DFT results

Sn in Pbam / GGA-PBEsol / cell volume per atom: 36 Å3/atom [measured: Sn (I41/amd): volume = 27.06 Å³/atom (298 K, diffraction)]
Hf4RhIn in P4/mmm, +2.4% (001) biaxial strain / HSE / cell volume per atom: 21 Å3/atom